Calculated properties

## InGa3N4(010) [wurtzite (11-20)] contacted by molybdenum disilicide (110)
r2SCAN+rVV10 with HSE06 band edges results
remark: this method failed a lab check: a barrier's change between two metals on one substrate
φBn: 0.178 eV
φBp: 2.01 eV

## copper(100) on top of lanthanum fluorosulfide (101), coincidence cell 3
r2SCAN+rVV10 results
remark: this method failed a lab check: work of separation
ideal work of separation (W_sep): 1.21 J/m^2

## 1L-gallium germanium telluride/1L-gallium(II) sulfide
HSE06 with r2SCAN's spin-orbit shift results
theoretical bandgap of GaS: 3.30 eV
theoretical bandgap of GaGeTe: 1.58 eV

## Cu2CdSnTe4(001) on top of magnesium antimonide (10-11)
r2SCAN+rVV10 results
ideal work of separation (W_sep): 0.550 J/m^2
shortest interfacial contact distance: 2.56 angstrom
interface dipole barrier: 0.746 eV

## beryllium oxide (10-10) on top of indium phosphide (100)
r2SCAN+rVV10 results
ideal work of separation (W_sep): 0.802 J/m^2
shortest interfacial contact distance: 2.22 angstrom
interface dipole barrier: -0.201 eV

## silver(111) on top of trigonal praseodymium(III) oxide (0001)
r2SCAN+rVV10 results
remark: this method failed a lab check: work of separation
ideal work of separation (W_sep): 0.738 J/m^2

## Fm-3m Ag(111) on C2/c CaGa4O7(110)
r2SCAN+rVV10 results
shortest interfacial contact distance: 2.35 angstrom
interface dipole barrier: -0.0811 eV

## t-HfO2(101) on top of CaCd2P2(0001)
r2SCAN+rVV10 results
ideal work of separation (W_sep): 0.760 J/m^2
shortest interfacial contact distance: 2.29 angstrom
interface dipole barrier: 0.00363 eV

## Pm-3m LaPd3(110) on Pna21 BiInO3(010)
r2SCAN+rVV10 with HSE06 band edges results
remark: this method failed a lab check: a barrier's change between two metals on one substrate
φBn: 1.50 eV
φBp: 2.34 eV

## intermetallic Ca3Hg2 in P4/mbm, tetragonal
r2SCAN results
modulus of rigidity (G): 11 GPa
elastic modulus (E): 30 GPa

## BaAg2(011) on top of yttrium orthosilicate (10-1)
r2SCAN+rVV10 results
remark: this method failed a lab check: work of separation
ideal work of separation (W_sep): 0.797 J/m^2

## anti-rutile dititanium nitride
r2SCAN results
formation enthalpy: -1.5 eV atom⁻¹
lab value: formation enthalpy -397.4 kJ/mol (handbook value quoted as experimental)